[PBE] ordered Ge₀.₂₅Si₀.₇₅O₂ [No. 5], -1% equibiaxial strain in (001): volume = 15.1 Å³ per atom
[PBEsol] ZrMoO₅ [No. 6], +2% equibiaxial strain in (010) (remark: doubtful): electron effective mass = 0.70 electron masses
[PBE] ordered Sn₀.₂₅Ge₀.₅Si₀.₂₅O₂ [No. 5]: lowest optical phonon at the zone centre (negative if imaginary) = 70.34 cm⁻¹
[HSE06] In₃PAs₂ [No. 119]: calculated band gap = 0.74 eV; vs expt.: In3PAs2 (alloy, F-43m): band gap 0.7 eV (0 K, transmission edge and photoluminescence)
[PBEsol] ordered Ge₀.₂₅Si₀.₇₅ [No. 8], ε_[100] = +0.75%, uniaxial: volume = 20.9 Å³ per atom
[HSE06@PBE] calcite-type gallium borate [No. 167], +3% equibiaxial strain in (0001): calculated smallest direct gap = 5.380 eV
[PBE] Ni₃Al (trinickel aluminide) [No. 225]: volume = 11.4 Å³ per atom
[AM05] ordered PbHf₀.₅Zr₀.₅O₃ [No. 123] (remark: doubtful): electron effective mass = 0.27 electron masses
[r2SCAN] ordered In₀.₇₅Ga₀.₂₅Te₀.₈₇₅S₀.₁₂₅ [No. 38], P = 2 GPa: volume = 29.1 Å³ per atom
[PBEsol] ordered In₀.₅GaAl₀.₅O₃ [No. 146], R3 atomic arrangement with 23% mixed pairs: volume = 10.1 Å³ per atom
[PBE] AlB3N4 [R3m], at 4.5 GPa (remark: doubtful): hole mass (harmonic mean over directions) = 0.920 m_e
[HSEsol] ordered In₀.₅Al₀.₅YN₂ [No. 115]: calculated band gap = 1.17 eV
[PET-OMat-S (machine-learned potential)] TiSi₂C₃ [No. 156], -1.5% equibiaxial strain in (0001): energy relative to the unstrained cell = 6.989 meV/atom, mean in-plane stress, positive in tension = -6.811 GPa
[PBE] Mg₂CdZn₃O₆ [No. 156], +2% equibiaxial strain in (112̄0): lattice constant a = 3.129 Å, lattice constant c = 15.57 Å, density = 5.801 g/cm³, mean distance to the nearest neighbour = 2.174 Å, shortest distance from Cd to its first shell of neighbours = 2.360 Å, longest distance from Cd to its first shell of neighbours = 2.384 Å
[LDA] ordered In₀.₅Ga₀.₅P₀.₅As₀.₅ [No. 156], -1.2% equibiaxial strain in (0001): lowest optical phonon at the zone centre (negative if imaginary) = 50.29 cm⁻¹
[rVV10+U] Cs₂MnF₆ (cesium hexafluoromanganate(IV)) [No. 225]: largest spin moment on one atom = 2.893 μB
[PBEsol] TlGa₃AlP₅ [No. 160]: calculated band gap = 0.58 eV
[PET-OMat-S (machine-learned potential)] NaLiIn2Te2 [P-3m1] (remark: without LO-TO splitting): highest zone-center phonon = 203 cm⁻¹
[PBE] HgTe [P3221], -1% biaxial strain in the (0001) plane (remark: without LO-TO splitting): highest zone-center phonon = 167 cm⁻¹; vs expt.: HgTe (zinc blende, F-43m): highest zone-centre phonon 116 cm⁻¹ (film, 1.5 K, resonant Raman scattering)
[LDA] Ca₂InSb [No. 38]: density of states within about 0.2 eV of the Fermi level = 0.671 states/eV per atom, mean Fermi velocity = 3.646 10⁵ m/s, shear modulus (Hill average) = 24.37 GPa, Young's modulus (Hill average) = 61.85 GPa, Poisson's ratio (Hill average) = 0.269, longitudinal speed of sound in a polycrystal = 4.063 km/s
[PBEsol] ordered MgS₀.₅Se₀.₅ [No. 160]: bulk modulus = 53 GPa
[PET-OMAD-S (machine-learned potential)] Cd₃PbS₄ [No. 221]: shear modulus (Hill average) = 31.25 GPa, Young's modulus (Hill average) = 81.18 GPa, Poisson's ratio (Hill average) = 0.299, longitudinal speed of sound in a polycrystal = 4.062 km/s, transverse speed of sound in a polycrystal = 2.176 km/s, elastic Debye temperature = 261.6 K
[SevenNet-l3i5+D3(BJ) (machine-learned potential)] ordered Ga₀.₇₅Al₀.₂₅Te₀.₁₂₅Se₀.₈₇₅ [No. 156], +1% biaxial strain parallel to (101̄0), zero out-of-plane strain: energy relative to the unstrained cell = 0.930 meV/atom, mean in-plane stress, positive in tension = 0.566 GPa
[PBEsol] WVS₄ [No. 187]: magnetic moment = 0.08 μB per atom